Crystal & Space group & Case & Method & Remark & top zone-centre optical mode [1/cm] & experiment \\
\hline
1T-PdSe$_2$ & - & pressure: 20 GPa & BLYP & without LO-TO splitting & 241 & PdSe2 (orthorhombic puckered pentagonal layered, Pbca) at ambient pressure: highest zone-centre phonon = 271.5 cm⁻¹ (300 K, Raman) \\
InGa$_2$AlAs$_4$ & Pmm2, #25 & - & r²SCAN & without LO-TO splitting & 372 & - \\
CuCd2GaS4 & I-4 & - & r²SCAN & without LO-TO splitting & 344 & - \\
MgCdHgS$_3$ & Cm, #8 & - & r²SCAN & without LO-TO splitting & 341 & - \\
orthorhombic SnS & Pnma, #62 & - & LDA & without LO-TO splitting & 278 & - \\
TaNbGe & I4mm, #107 & - & PET-OMat-S (machine-learned potential) & without LO-TO splitting & 203 & - \\
Ag$_2$ZrTeO$_6$ & R3, #146 & - & HSE06 & without LO-TO splitting & 695 & - \\
ordered Ba$_{0.5}$Sr$_{0.5}$Te & R$\bar{3}$m, #166 & - & PBEsol & without LO-TO splitting & 134 & - \\
YZnSn$_2$ & P4/nmm, #129 & ε$_{biax}$ = +1% in the (001) plane, all other strains zero & MACE-MPA-0 (machine-learned potential) & without LO-TO splitting & 160 & - \\
CaPdBr$_5$ & C2/c, #15 & - & SevenNet-0 (machine-learned potential) & without LO-TO splitting & 220 & - \\
AlBN2 & Pmc21 & -1.2% biaxial strain in the (100) plane & r²SCAN & without LO-TO splitting & 1044 & - \\
Cs$_5$HBr$_3$F & Cm, #8 & - & r²SCAN & without LO-TO splitting & 516 & - \\
ordered Sc$_{0.75}$Ga$_{0.25}$N & I4/mmm, #139 & pressure: 10 GPa & r²SCAN & without LO-TO splitting & 606 & - \\
BaMgB2O5 & C2, #5 & +0.5% biaxial strain in the (100) plane & PBEsol & without LO-TO splitting & 1354 & - \\
InMoO$_4$F & C2/m, #12 & +1.5% uniaxial deformation along [001] & PBEsol & without LO-TO splitting & 976 & - \\
ordered BeS$_{0.2}$Te$_{0.8}$ & R3m, #160 & ε$_{biax}$ = +1% in the (10$\bar{1}$0) plane & HSE06 & without LO-TO splitting & 586 & - \\
Sc$_4$PSe$_3$ & Pm$\bar{3}$m, #221 & ε$_{biax}$ = -2% in the (111) plane & PET-OMAD-S (machine-learned potential) & without LO-TO splitting & 306 & - \\
InNbO$_4$ & P2$_1$/c, #14 & - & PBEsol & without LO-TO splitting & 815 & InNbO4 (P2/c): highest zone-centre phonon = 817 cm⁻¹ (powder, Raman spectroscopy) \\
pyrite-type SiN$_2$ & - & +1% uniaxial deformation along [110] & r2SCAN+D3(BJ) & without LO-TO splitting & 1026 & - \\
BeSe & P4/nmm & - & PET-OMAD-S+D3(BJ) (machine-learned potential) & without LO-TO splitting & 621 & BeSe (F-43m): highest zone-centre phonon = 501 cm⁻¹ (film, Raman scattering) \\
LaNbO4 & I41/a & +0.8% biaxial strain in the (001) plane & r²SCAN & without LO-TO splitting & 802 & unstrained LaNbO4 (monoclinic fergusonite, C2/c): highest zone-centre phonon = 803.4 cm⁻¹ (powder, 300 K, Raman spectroscopy) \\
ordered Sn$_{0.3}$Si$_{0.7}$ & I$\bar{4}$m2, #119 & +3% uniaxial deformation along [110] & r²SCAN & without LO-TO splitting & 454 & - \\
VZn$_2$Al & P4/mmm, #123 & fixed NbZn$_2$Al cell & HISS+SOC & without LO-TO splitting & 286 & - \\
ZrSnSSe$_3$ & P3m1, #156 & pressure: 2 GPa & rVV10 & without LO-TO splitting & 293 & - \\